Formula	Space group	System	Theory	Remark	Volume per atom [Å^3/atom]	experimental value
GaAlAsSb	P3m1	uniaxial [1-100] strain of +2.4%	GGA-PBE	-	27.4	-
InBP2	P-6m2	-	rVV10	-	24.1	-
alpha-tin(II) oxide	-	-	PBEsol+D3	-	16.4	volume = 17.46 Å³/atom (diffraction)
CoPtAl5	Cm	-	GGA-PBEsol	-	14.2	-
Cd7SSe2Te4	Cm	(001) biaxial strain, ε = +0.8%	Stillinger-Weber (force field)	-	30.9	-
MnCoNi2	Pmmm	uniaxial [010] strain of +1.5%	GGA-PBE	-	11.5	-
HfNbCN	R3m	-	r2SCAN meta-GGA	-	11.5	-
In4PAs3	Fmm2	-	DFT-LDA	-	26.5	-
Ba2ZrTiO6	Fm-3m	uniaxial [001] strain of -2.4%	GGA-PBEsol	-	13.4	-
rutile manganese(IV) oxide	-	(100) biaxial strain, ε = -1%	GGA-PBEsol	-	9.1	unstrained MnO2 (P42/mnm): volume = 9.24 Å³/atom (diffraction)
Li2RhAl	F-43m	-	vdW-DF	-	14.1	volume = 13.57 Å³/atom (diffraction)
Ir (iridium)	-	-	GGA-PBEsol	-	14.1	volume = 14.15 Å³/atom (diffraction)
In2SbAs	P-4m2	under 4 GPa pressure	rSCAN	-	29.6	-
GeSi3O8	Immm	-	r2SCAN meta-GGA	-	8.2	-
BaNi2PAs	I4mm	-0.5% biaxial strain in the (001) plane	PET-MAD-S 1.6 (machine-learned potential)	-	19.1	-
ScCuSTe	Pmm2	-	GGA-PBEsol	-	20.7	-
rutile SnO2	P42/mnm	-	PBE+D3	-	12.5	volume = 11.91 Å³/atom (diffraction)
CuPt-ordered InGaSb2	R3m	+1.2% uniaxial strain along [0001]	SevenNet-0 (machine-learned potential)	-	33.4	-
K2AuInCl6	Fm-3m	-	PET-OMat-S (machine-learned potential)	-	28.9	-
W2IrNi	Pmmm	-	GGA-PBEsol	-	13.9	-
NaTl-type LiCd	Fd-3m	-	WC	-	17.8	-
Mn2AgTe4	Fd-3m	-	GGA-PBEsol	-	25.5	-
matlockite (PbFCl)	P4/nmm	-	GGA-PBE	-	21.1	volume = 20.31 Å³/atom (diffraction)
Y10Ge3Si3	P-62m	-	GGA-PBE	-	24.9	-
YAgOTe	R3m	-	SevenNet-0 (machine-learned potential)	-	20.8	-
TiO2 (titanium(IV) oxide)	P4_2/nmc	-	SevenNet-0 (machine-learned potential)	-	10.1	TiO2 (P42/mnm): volume = 10.38 Å³/atom (diffraction)
TaNbN2	P-6	-2.4% biaxial strain in the (0001) plane	PET-OMat-S (machine-learned potential)	-	11.2	-
Sr2HfSnO6	I4/m	-	GGA-PBEsol	-	13.4	-
NbVN2	P-6	-1.5% biaxial strain in the (0001) plane	GGA-PBEsol	-	9.3	-
InBAsSb	Pmm2	-	r2SCAN meta-GGA	-	23.1	-
Ag3AsSe3	R3c	-	PET-OMat-S+D3(BJ) (machine-learned potential)	doubtful: it relaxed to a cell whose proportions differ from the given one's by over 8%	22.1	volume = 23.06 Å³/atom (diffraction)
SrPbTi2O6	Pmn2_1	-	r2SCAN meta-GGA	-	12.3	-